DFT results

| crystal | symmetry | method | volume [Å3/atom] | expt. |
|---|---|---|---|---|
| ferroelectric LiNbO3 | R3c, No. 161 | PET-OMat-S (machine-learned potential) | 11.1 | volume 10.62 Å³/atom (293 K, diffraction) |
| ScIn3O6 | R3, No. 146 | DFT (PBEsol) | 12.7 | - |
| WMoTeS3 | P3m1, No. 156 | optB88-vdW | 20.2 | - |
| MgZn5S6 | P31m, No. 157 | PET-OMat-S (machine-learned potential) | 20.7 | - |
| MnNi2Ge2 | Cmcm | PET-OMat-S (machine-learned potential) | 14.1 | - |
| ZrAs2 | Pnma, No. 62 | PET-OMat-S (machine-learned potential) | 19.3 | volume 18.87 Å³/atom (diffraction) |
| SnGeSb2Te5 | Cm | r2SCAN meta-GGA | 32.9 | - |
| CoRu | R-3m, No. 166 | SevenNet-l3i5 (machine-learned potential) | 12.5 | - |
| Al2AsBi | R3m, No. 160 | MACE-MPA-0 (machine-learned potential) | 27.8 | - |
| CaMgF4 | P4/mmm, No. 123 | DFT (PBEsol) | 11.7 | - |
| Ge-IV | - | GFN1-xTB (tight binding) | 22.6 | Ge (Fd-3m): volume 22.63 Å³/atom (298 K, diffraction) |
| Pb2ZrSnO6 | P4mm | DFT (PBE) | 14.6 | - |